DFT results

compound & symmetry & case & observed & functional & remark & result \\
\hline
LaAsS & Pnma & - & - & HSE06 & - & computed band gap 0.00 eV \\
monoclinic YCu5S4 & C2/m, No. 12 & - & - & r²SCAN+rVV10 & - & density 5.48 g/cm³ \\
monoclinic MgCdS2 & P2/m, No. 10 & - & - & r²SCAN+rVV10 & - & formation energy -1.17 eV/atom \\
orthorhombic Mn3SiBi2 & Amm2, No. 38 & - & - & r²SCAN+rVV10 & - & largest atomic moment 3.62 μB; magnetisation 0.13 T; size of the spin polarisation at Fermi level 32 %; lead of parallel spins over the best other order -138 meV per magnetic atom \\
orthorhombic Tm2S3 & Pnma, No. 62 & - & - & r²SCANh & 4f levels left out & computed least direct gap 1.47 eV \\
hexagonal Ca5GeP2 & P63/mmc, No. 194 & - & - & r²SCAN & - & magnetic moment 0.00 μB/atom \\
K2SrTc2O5F2 & P21/m & - & - & r²SCAN & - & computed band gap 1.59 eV \\
tetragonal VN & P42/mcm, No. 132 & spin polarisation off & VN (Fm-3m): formation enthalpy = -52 kcal/mol (298 K) & r²SCAN & - & formation energy -1.18 eV/atom \\
tetragonal V2O5 & P4/nmm, No. 129 & - & V2O5 (Pmmn): smallest direct gap = 2.3 eV (powder, diffuse reflectance) & r²SCAN+U+rVV10 & - & computed least direct gap 1.27 eV \\
monoclinic Ca2RuO5 & P21/c, No. 14 & - & - & r²SCAN & - & volume 14.3 Å³/atom \\
Mg2TiNbO5N & P1 & (111) surface & - & r²SCAN & - & surface energy 1.10 J/m2 \\
rhombohedral VCr3B8 & R-3m, No. 166 & - & - & r²SCAN & - & magnetic moment 0.00 μB/atom \\
orthorhombic GeSb2O7 & Pnma, No. 62 & - & - & r²SCAN+rVV10 & - & computed band gap 1.62 eV \\
Ba2LaAg2 & Pmma & - & - & r²SCAN & the magnetic order is undecided & largest atomic moment 0.26 μB; magnetisation 0.00 T; size of the spin polarisation at Fermi level 1 % \\
monoclinic Ti2SiN4 & Pm, No. 6 & - & - & r²SCAN & - & formation energy -1.49 eV/atom \\
rhombohedral NaTaN2 & R-3m, No. 166 & - & - & HSE06 & - & computed least direct gap 2.92 eV \\
tetragonal FeAlGe2 & P42/mnm, No. 136 & - & - & r²SCAN & - & largest atomic moment 1.86 μB; magnetisation 0.33 T; size of the spin polarisation at Fermi level 22 %; lead of parallel spins over the best other order 52 meV per magnetic atom \\
trigonal V2MnCo3(0001) surface & P-3m1, No. 164 & - & - & r²SCAN+rVV10 & - & surface energy 2.85 J/m2 \\
Mo(N3)3 & Pm-3m & u: 3.5, j: 0.2, double counting: following, bands: r2scan, kelvin: 600 & - & r²SCAN+DMFT at 600 K with U = 3.5 eV and J = 0.2 eV & - & magnetic ions' share of the states at the poorer edge of the gap by DMFT, taken as 0 if there is no gap or a wide band sets it 0.00 % \\
trigonal CoMoSe4 & P-3m1, No. 164 & - & - & r²SCAN+rVV10 & - & volume 19.9 Å³/atom \\
Nb4S5 & R3m & - & - & r²SCAN+rVV10 & - & formation energy -1.22 eV/atom \\
chalcopyrite LiInTe2 & I-42d & - & - & PBEsol-1/2 & - & excess of the least direct gap over the band gap in PBEsol-1/2 0.00 eV \\
trigonal Ti3C & P-3m1, No. 164 & - & - & r²SCAN & - & volume 14.5 Å³/atom \\
trigonal Sr2GeO3 & P3, No. 143 & - & - & r²SCAN & - & magnetic moment 0.00 μB/atom \\
monoclinic Ti3AuSb5 & P21/m, No. 11 & - & - & r²SCAN+rVV10 & - & formation energy -0.35 eV/atom \\
AgTiVO5 & I4/mmm & - & - & r²SCAN & - & density 3.46 g/cm³; energy above competing phases 187 meV/atom; cohesive energy 5.52 eV/atom \\
tetragonal BaInAlSi & I4/mmm, No. 139 & - & - & r²SCAN & - & formation energy -0.27 eV/atom \\
rhombohedral TiGe2N4 & R-3m, No. 166 & - & - & r²SCAN & - & density 4.99 g/cm³; energy above competing phases 58 meV/atom; cohesive energy 5.13 eV/atom \\
orthorhombic Mn2GeSe5 & C2221, No. 20 & - & - & HSE06+D3 & - & largest atomic moment 4.40 μB; magnetisation 0.00 T; lead of parallel spins over the best other order -53 meV per magnetic atom \\
monoclinic Cs2K2PtC2I2 & C2/m, No. 12 & - & - & r²SCAN+rVV10 & - & bulk modulus 21 GPa \\
hexagonal Y9C & P63/mmc, No. 194 & - & - & r²SCAN & the magnetic order is undecided & magnetic moment 0.61 μB/atom \\
CdTe & Pm-3n & start: HSE06 & - & G0W0@HSE06 & - & excess of the least direct gap over the band gap by G0W0 from HSE06 0.00 eV \\